| Crystal | Space group | Case | Method | Result | experiment |
|---|---|---|---|---|---|
| AuK<sub>3</sub>SeS | No. 161 | - | GGA-PBEsol | shear modulus (Hill average) 8.69 GPa; Young's modulus (Hill average) 22.79 GPa; highest zone-centre vibration of the computed cell 343.3 cm⁻¹; energy of mixing from K3AuSe2 and K3AuS2 in the R-3c structure 1.901 meV/atom; Poisson's ratio (Hill average) 0.311; longitudinal speed of sound in a polycrystal 2.956 km/s | - |
| Ga5AlAs4Sb2 | Pmm2 | - | r²SCAN | hole mass (harmonic mean over directions) 0.232 m_e | - |
| RuCu2 | Cmcm | - | GGA-PBEsol | longitudinal speed of sound in a polycrystal 5.288 km/s; transverse speed of sound in a polycrystal 2.457 km/s; elastic Debye temperature 357.5 K | - |
| Zn<sub>3</sub>Au<sub>2</sub>Sr<sub>2</sub>Si<sub>3</sub> | No. 5 | - | optPBE-vdW | density of states within about 0.4 eV of the Fermi level 0.368 states/eV per atom | - |
| Cu<sub>3</sub>Ni | No. 47 | - | GGA-PBEsol | bulk modulus 181 GPa | - |
| rutile germanium dioxide | - | uniaxial strain ε = -1% along [110] | LDA | calculated smallest direct gap 1.974 eV | unstrained GeO2 (rutile, P42/mnm): band gap = 4.68 eV (10 K, optical absorption) |
| chalcopyrite-type zinc silicon phosphide | - | - | PBEsol on HSE06 bands with spin–orbit coupling | electron mobility at 300 K (mean over directions) 601.1 cm²/(V s); electron mobility at 300 K (in the basal plane) 765.1 cm²/(V s); electron mobility at 300 K (along c) 273.2 cm²/(V s); electron mobility at 300 K (in the strained plane, on average) 765.1 cm²/(V s); electron mobility at 300 K (normal to the strained plane) 273.2 cm²/(V s) | electron mobility = 100 cm²/(V s) (n-type, 1e17-1e18 cm-3), electron mobility = 100 cm²/(V s) (chalcopyrite) |
| AgAlTi<sub>2</sub> | No. 123 | - | r²SCAN | lattice constant a 2.780 Å; lattice constant c 4.234 Å; density 5.851 g/cm³; mean distance to the nearest neighbour 2.780 Å; mean distance from Al to its 12 nearest neighbours 2.853 Å; mean distance from Ag to its 12 nearest neighbours 2.853 Å | - |
| CaRbAs | No. 129 | - | DD-RSH-CAM | calculated smallest direct gap 2.480 eV | - |
| Ti2PtNiGe2 | P-4m2 | - | r²SCAN | volume 16.2 Å³/atom | - |
| A15 niobium-tin | - | uniaxial strain ε = -1.6% along [001] | GGA-PBEsol | density of states within about 0.2 eV of the Fermi level 1.310 states/eV per atom; energy relative to the unstrained cell 0.045 meV/atom; uniaxial stress, positive in tension -2.345 GPa | - |
| sodium indate (NaInO<sub>2</sub>) | No. 194 | - | DD-PBE0+SOC | calculated smallest direct gap 4.496 eV | NaInO2 (R-3m): band gap = 3.9 eV (powder) |
| FeRbF<sub>6</sub> | No. 166 | lattice parameters set to RbRuF<sub>6</sub> values | GGA-PBEsol | calculated band gap 1.71 eV | - |
| monoclinic hafnium oxide | - | - | CHGNet 0.3.0 (machine-learned potential) | volume 11.7 Å³/atom | volume = 11.53 Å³/atom (diffraction) |
| Ca3MgN | Pm-3m | on the lattice of Sr3MgN | HSE12+SOC | density of states within about 0.2 eV of the Fermi level 0.439 states/eV per atom | - |
| Sc3S4 | C2/m | - | BEEF-vdW | calculated band gap 0.00 eV | - |
| ordered GaP<sub>0.6</sub>Sb<sub>0.4</sub> | No. 160 | - | HISS | calculated smallest direct gap 0.748 eV; hole mass (harmonic mean over directions) 0.181 m_e | - |
| CdAu<sub>3</sub>Y<sub>4</sub> | No. 123 | - | r2SCAN+SOC | volume 23.7 Å³/atom | - |
| Mo3S4Se2 | Cm | - | r2SCAN+rVV10 | calculated band gap 0.00 eV | - |
| Zn<sub>2</sub>KBO<sub>3</sub>Cl<sub>2</sub> | No. 155 | biaxially strained by +0.75% in the (0001) plane | GGA-PBEsol | energy relative to the unstrained cell 0.775 meV/atom; mean in-plane stress, positive in tension 0.819 GPa | - |
| Pb<sub>2</sub>Si<sub>3</sub> | No. 166 | - | GGA-PBEsol | density of states within about 0.2 eV of the Fermi level 0.097 states/eV per atom; shear modulus (Hill average) 27.74 GPa; Young's modulus (Hill average) 70.70 GPa; elastic constant C11 93.53 GPa; elastic constant C12 36.13 GPa; elastic constant C13 27.73 GPa | - |
| Ca4Zn4S5Se3 | P3m1 | - | HSE | calculated band gap 2.34 eV | - |
| calcium pyroantimonate (Ca<sub>2</sub>Sb<sub>2</sub>O<sub>7</sub>) | No. 12 | - | GGA-PBEsol | volume 16.1 Å³/atom | Ca2Sb2O7 (Fd-3m): volume = 12.27 Å³/atom (diffraction) |
| Al<sub>3</sub>Co<sub>4</sub>Ge | No. 47 | - | LDA | magnetic moment 0.00 μB/atom | - |